DFT results

compound & symmetry & case & theory & average volume per atom [Å³ per atom] & experiment \\
\hline
Fe$_3$CoNi$_8$ & P2/m & +0.75% [001] uniaxial strain & DFT (PBE) & 11.1 & - \\
anhydrous lithium hydroxide (LiOH) & R3m & -4.5% [0001] uniaxial strain & DFT (PBE) & 7.7 & unstrained LiOH (P4/nmm): volume 9.08 Å³/atom (diffraction) \\
AgVF$_5$ & Pnma & - & PBE+U & 16.2 & - \\
Nb2S5 & C2/m & - & DFT (PBEsol) & 24.4 & - \\
AlB$_4$P$_5$ & R3m & - & PET-MAD-S 1.6 (machine-learned potential) & 13.1 & - \\
δ′-Ti2N & I41/amd & at 2.5 GPa & DFT (PBEsol) & 12.2 & Ti2N (I41/amd) at ambient pressure: volume 12.58 Å³/atom (diffraction) \\
orthorhombic ordered InSe$_{0.125}$S$_{0.125}$Te$_{0.75}$ & Cmm2, No. 35 & -1.5% uniaxial strain along [010] & DFT (PBE) & 32.3 & - \\
AgCu$_2$In & F$\bar{4}$3m & at 4 gigapascals & r2SCAN+SOC & 14.9 & - \\
ordered Ta$_{0.5}$Nb$_{0.5}$C & P$\bar{6}$ & - & DFT (PBEsol) & 11.9 & - \\
TiSi$_4$C$_5$ & R3m & at 4 gigapascals & SevenNet-l3i5+D3(BJ) (machine-learned potential) & 10.5 & - \\
MgLa$_2$O$_4$ & I4/mmm & - & DFT (PBE) & 14.0 & - \\
HfZr$_2$GeO$_8$ & Amm2 & at 4.5 gigapascals & DFT (PBEsol) & 10.6 & - \\
CoNiSi$_4$ & R$\bar{3}$m & -2.4% isotropic strain within the (0001) plane & PET-MAD-S 1.6 (machine-learned potential) & 12.2 & - \\
Ho2Cr2O7 & I41/a & - & PBE+U & 11.4 & - \\
copper dioxide (CuO$_2$) & Fd$\bar{3}$m & at 8 gigapascals & SevenNet-0 (machine-learned potential) & 10.8 & CuO2 (Fmmm) at ambient pressure: volume 18.93 Å³/atom (diffraction) \\
delta-tungsten mononitride & P$\bar{6}$m2 & - & DFT (PBEsol) & 10.1 & volume 10.23 Å³/atom (diffraction) \\
PtPdF$_8$ & C2 & -1% [100] uniaxial strain & PET-MAD-S 1.6 (machine-learned potential) & 12.7 & - \\
Cd$_3$S$_2$Se & P3m1 & - & PET-MAD-S 1.6+D3(BJ) (machine-learned potential) & 26.0 & - \\
HfZr$_2$TiN$_4$ & Cm & - & SevenNet-l3i5 (machine-learned potential) & 11.6 & - \\
ordered W$_{0.25}$Mo$_{0.75}$Se$_2$ & P$\bar{6}$m2 & -1% [1$\bar{1}$00] uniaxial strain & GFN1-xTB (tight binding) & 19.6 & - \\
L11 PtCu & - & -1% isotropic strain within the (0001) plane & DFT (PBE) & 14.0 & - \\
ordered TaS$_{1.5}$Se$_{0.5}$ & P3m1 & - & optB88-vdW & 20.4 & - \\
CoCu & P3m1 & -0.75% isotropic strain within the (0001) plane & MACE-MPA-0 (machine-learned potential) & 11.3 & - \\
AgAs3 & Pm-3m & - & PET-OMat-S (machine-learned potential) & 19.5 & - \\
Ga$_3$NP$_2$ & P3m1 & - & PET-OMAD-S (machine-learned potential) & 17.0 & - \\
TiNbCN & P4/mmm & - & MS2 & 10.5 & - \\
KBiTe2 & R-3m & +1.6% biaxial strain in the (0001) plane & DFT (r2SCAN) & 37.9 & - \\
TiAl$_2$ & Cmmm & -0.75% isotropic strain within the (001) plane & EAM (force field) & 17.0 & unstrained TiAl2 (Cmmm): volume 16.09 Å³/atom (diffraction) \\
AuAgGa$_2$ & Fm$\bar{3}$m & - & MACE-MPA-0 (machine-learned potential) & 18.2 & - \\
ordered Si$_{0.5}$Ge$_{0.5}$ & Imm2 & -2.25% isotropic strain within the (100) plane & DFT (PBE) & 21.3 & - \\
Ni$_2$Au$_3$Al$_3$ & P4mm & - & MACE-MPA-0 (machine-learned potential) & 15.0 & - \\
α-quartz SiO2 & P3221 & -0.5% biaxial strain in the (0001) plane & PBE+D4 & 12.5 & unstrained SiO2 (P3121): volume 12.58 Å³/atom (diffraction) \\